Calculated properties

- GdTaO4 (P2/c), +1% biaxial strain in the (001) plane: r2SCAN calculated band-gap energy 4.50 eV
- Zn₂Cu₂CaB (#123), on the lattice of CaRu2Zn2B: LDA calculated band-gap energy 0.00 eV
- Al₂CO (#166): evGW0@PBEsol calculated band-gap energy 2.02 eV
- Pd₂CaAsP₃ (#44), +2.4% biaxial strain in the (001) plane: HSE12 calculated band-gap energy 0.00 eV
- ordered Pd₂Si₀.₂₅Ge₀.₇₅ (#107): HSE06 calculated band-gap energy 0.00 eV
- SnZnAl₂N₄ (#6): LDA calculated band-gap energy 1.00 eV
- Ag₂GeS₃ (#36): DD-RSH-CAM calculated band-gap energy 2.00 eV [measured: band gap 2.04 eV (powder, UV-vis diffuse reflectance)]
- Ge₃S₅Se (#8): SCAN+rVV10 calculated band-gap energy 0.43 eV